ScAlCO (R-3m) by HSE06 → calculated band gap E_g 1.20 eV
Cu3In (Pm-3m), at the lattice parameters of Ag3In by HSEsol → DOS near E_F (about ±0.2 eV) 0.254 states/eV per atom, average Fermi velocity 13.60 10⁵ m/s
AgCuCdSiSe4 (I-4) by HSE06 → calculated E_g^dir 1.371 eV
Sn5GeSi3C (Cm), (001) plane strained biaxially by -4.5%, remaining dimensions unchanged by PET-OMat-S (machine-learned potential) → strain energy 48.27 meV atom⁻¹, mean in-plane stress (negative in compression) -7.428 GPa
PtPd3Mn4 (I4/mmm), -3.6% [100] uniaxial strain by HSE06 → calculated band gap E_g 0.00 eV
InCl (Cmcm), +0.75% equibiaxial strain in (001) by DD-RSH-CAM → calculated band gap E_g 1.98 eV
Lu3CuO6 (P-1) by r2SCAN (remark: without LO-TO splitting) → top zone-centre optical mode 649 cm-1
Rh3Mg2In (P4/mmm) by PBEsol → elastic tensor component C33 216.6 GPa, elastic tensor component C44 86.84 GPa, direction-averaged ω_p 5.763 eV, Drude ħω_p (ab-plane component) 5.974 eV, c-axis unscreened plasma energy 5.315 eV, directionally averaged resistivity–mean free path product 10.52 10⁻¹⁶ Ω m²
Mg2Cd2SSe2Te (Amm2) by PBEsol+D3 → harmonic average of the effective mass of holes over crystal directions 0.343 m₀
Hf3ZrC2N2 (P4mm), on the lattice of Hf3TiC2N2 by r2SCAN → DOS near E_F (about ±0.2 eV) 0.183 states/eV per atom
B-type Gd2O3 by PBEsol → mean atomic volume 14.1 Å³ per atom [expt.: Gd2O3 (Ia-3): volume = 15.80 Å³/atom (293 K, diffraction)]
AuCd (R-3m) by PBEsol (remark: without LO-TO splitting) → top zone-centre optical mode 157 cm-1
BaCu3O4 (Cmmm), +3% equibiaxial strain in (010) by HSE06 (remark: doubtful) → magnetization M 0.12 μB/atom
Ag2Al (C2/m) by r2SCAN → cell parameter a 10.39 Å, b lattice parameter 2.945 Å, c 6.783 Å, ρ 8.108 g/cm^3, mean nearest-neighbor separation 2.787 Å, angle between the a and c axes of the conventional cell 106.6 degrees [expt.: Ag2Al (Mg type (hP2), P63/mmc): density = 8.12 g/cm³]
Ra2SrHf2O7 (I4/mmm) by PBEsol (remark: doubtful: two programs disagree under PBEsol) → harmonic average of the effective mass of holes over crystal directions 1.324 m₀
BaCdSn (Cmcm) by r2SCAN → cell parameter a 4.952 Å, b lattice parameter 8.571 Å, c 9.737 Å, ρ 5.921 g/cm^3, mean nearest-neighbor separation 3.156 Å, average distance between Cd and its 3 nearest neighbours 2.858 Å